DFT results

We ran r2SCAN+D3(BJ) on trigonal In6TeSe2S3 (space group P3m1) and found that its volume is 28.9 Å³/atom.
When orthorhombic HoSCl (space group Pmmn) is calculated with LDA, the net moment is 1.33 μB/atom.
When orthorhombic Mn4P2O9 (space group Pnma) is calculated with r2SCAN+rVV10 (remark: doubtful: it includes the strain energy of another functional's geometry), the energy of formation is -2.28 eV/atom.
When orthorhombic Mg4Ba4AsP3O2 (space group Amm2) is calculated with HSE06, the theoretical smallest direct gap is 1.066 eV.
We ran LDA on orthorhombic Ta2CaKO6 (space group Cmmm) and found that its density of states within about 0.2 eV of the Fermi level is 0.168 states/eV per atom.
We ran SevenNet-l3i5+D3(BJ) (machine-learned potential) on rhombohedral HgPdF6 (space group R-3) (remark: without LO-TO splitting) and found that its top optical phonon is 564 cm-1.
When trigonal NiSrTeO6 (space group P312) is calculated with HSE06, the theoretical smallest direct gap is 3.237 eV.
We ran HSE06+D3(BJ) on orthorhombic C2N2Te3 (space group Pnma) (biaxial ε∥ = +1.2%, (100) plane) and found that its theoretical band gap is 2.34 eV.
When tetragonal Pt3Co (space group I4/mmm) is calculated with HSE06 (remark: doubtful: it includes the strain energy of another functional's geometry), the energy of formation is -0.28 eV/atom.
When tetragonal HfKCs2OF5 (space group I4mm) is calculated with DD-r2SCANH, the theoretical smallest direct gap is 8.772 eV.
We ran r2SCAN on Li2SnGeSe4 (space group I-42m) and found that its energy of formation is -0.75 eV/atom.
We ran PBEsol on orthorhombic GaAs (space group Cmcm) (same cell size and shape as InAs) and found that its density of states within about 0.4 eV of the Fermi level is 0.416 states/eV per atom.
We ran HSE06 on Cd3Zn2Te5 (space group Cm) (+0.8% biaxial strain in the (100) plane) (remark: doubtful: the k-mesh, or the interpolation on it, may be too coarse) and found that its theoretical band gap is 1.66 eV. In the lab, Zn0.40Cd0.60Te (alloy, F-43m) shows a band gap of 1.84 eV (film, 4.5 K, exciton photoluminescence plus binding energy).
When Fe3Ge (space group Pm-3m) (+2% uniaxial strain along [001], other dimensions held) is calculated with PBEsol, the orbital moment of the most magnetic element is 0.058 μB, the energy relative to the unstrained cell is 3.488 meV/atom and the uniaxial stress, positive in tension is 4.959 GPa.
We ran PBEsol on tetragonal HfTi2SrO6 (space group P4/mmm) (under an applied pressure of 4 GPa) and found that its volume is 11.1 Å³/atom.
When tetragonal Ag4Pd4Mg (space group I4/mmm) (+3% biaxial strain in (110), no Poisson relaxation) is calculated with r2SCAN, the mean distance to the nearest neighbour is 2.832 Å, the shortest distance from Ag to its first shell of neighbours is 2.829 Å and the longest distance from Ag to its first shell of neighbours is 2.949 Å.
When monoclinic Nb3Ta8 (space group C2/m) is calculated with PBEsol, the density of states within about 0.4 eV of the Fermi level is 1.333 states/eV per atom.
We ran SevenNet-l3i5 (machine-learned potential) on orthorhombic Cu2AuCd3Mg2 (space group C222) and found that its shear modulus (Hill average) is 11.35 GPa, its Young's modulus (Hill average) is 32.46 GPa, its Poisson's ratio (Hill average) is 0.430, its longitudinal speed of sound in a polycrystal is 3.336 km/s, its transverse speed of sound in a polycrystal is 1.172 km/s and its elastic Debye temperature is 151.8 K.
We ran PBEsol on cubic BiHgBaK (space group F-43m) (remark: doubtful) and found that its mean electronic relative permittivity is 20.61 and its long-wavelength refractive index (mean over directions) is 4.540.
We ran SevenNet-l3i5 (machine-learned potential) on tetragonal Ga2AgNiZn4 (space group P4/mmm) (remark: without LO-TO splitting) and found that its top optical phonon is 222 cm-1.
When triclinic Cd2Si2PAs3 (space group P1) (P1 configuration, 58% heteroatomic pairs) is calculated with GAM, the density of states within about 0.4 eV of the Fermi level is 0.168 states/eV per atom.
We ran r2SCAN on tetragonal In5Ni2Zr (space group I4/mmm) and found that its energy of formation is -0.24 eV/atom.
When 1T-ZrTe2 (space group P-3m1) is calculated with rev-vdW-DF2, the elastic constant C13 is 13.21 GPa, the elastic constant C33 is 47.66 GPa, the elastic constant C44 is 18.92 GPa and the Poisson's ratio (Hill average) is 0.202.
When orthorhombic AlTi3Pt3Co (space group C222) (same cell size and shape as CoAg3Ti3Al) is calculated with r2SCAN, the density of states within about 0.2 eV of the Fermi level is 0.692 states/eV per atom.
We ran r2SCAN on rhombohedral Co6Nb4Ta3 (space group R-3m) (+1.5% biaxial strain in (0001), no Poisson relaxation) and found that its mean distance to the nearest neighbour is 2.547 Å, its shortest distance from Co to its first shell of neighbours is 2.452 Å and its longest distance from Co to its first shell of neighbours is 3.041 Å.
We ran HSE06+D3(BJ) on orthorhombic SNF3 (space group Pnma) and found that its theoretical band gap is 6.08 eV.
When rhombohedral ScY3O6 (space group R3) (-1.6% uniaxial strain parallel to [0001]) is calculated with r2SCAN (remark: doubtful), the hole mass (harmonic mean over directions) is 2.508 m_e.
We ran r2SCAN+rVV10 on tetragonal SnInAuTe4 (space group I-4) (remark: doubtful: it includes the strain energy of another functional's geometry) and found that its energy of formation is -0.23 eV/atom.
We ran LDA on trigonal Cu3CoC6N6 (space group P-31m) and found that its mean electron mass is 2.14 m_e.
We ran MACE-MPA-0 (machine-learned potential) on tetragonal FeNaP (space group P4/nmm) and found that its lowest optical phonon at the zone centre (negative if imaginary) is 163.8 cm⁻¹.
When tetragonal ScSiGeTaO8 (space group I-4m2) is calculated with r2SCAN+rVV10, the mean electron mass is 2.04 m_e.
We ran HSE06 on triclinic NiCO5 (space group P1) (90° spin spiral) and found that its net moment is 0.00 μB/atom.